Calculated properties

According to PBEsol, RbInTe2 (I4/mcm, no. 140) has an average volume per atom of 35 Å3/atom.

According to LDA, InGaAl2N4 (P-42m, no. 111) has an average volume per atom of 12 Å3/atom.

At the PBE+D4 level, 2H-SiC shows an average volume per atom of 10 Å3/atom. As measured, it has a volume of 10.34 Å³/atom (diffraction).

According to PET-OMAD-S (machine-learned potential), hexagonal La2O2S has an average volume per atom of 20 Å3/atom. In experiments on it, the volume is 19.70 Å³/atom (diffraction).